{"compound": "tetragonal CaBaTi₂O₆", "space_group": "#123", "method": "PBE", "remark": "doubtful", "hole mass (harmonic mean over directions) [m_e]": 1.184}
{"compound": "tetragonal Mg₂CdZnO₄", "space_group": "#123", "system": "uniaxial strain ∥ [110]: -2%", "method": "PBE", "energy relative to the unstrained cell [meV/atom]": 3.010, "uniaxial stress, positive in tension [GPa]": -4.256}
{"compound": "chalcopyrite AgGaSe₂", "system": "uniaxial strain ∥ [100]: -1.6%", "method": "PBEsol", "theoretical smallest direct gap [eV]": 0.200, "experiment": "unstrained AgGaSe2 (I-42d): band gap = 1.83 eV"}
{"compound": "TaMoSe₃S", "system": "atomically thin sheet", "method": "PBE", "density of states within about 0.2 eV of the Fermi level [states/eV per atom]": 0.470}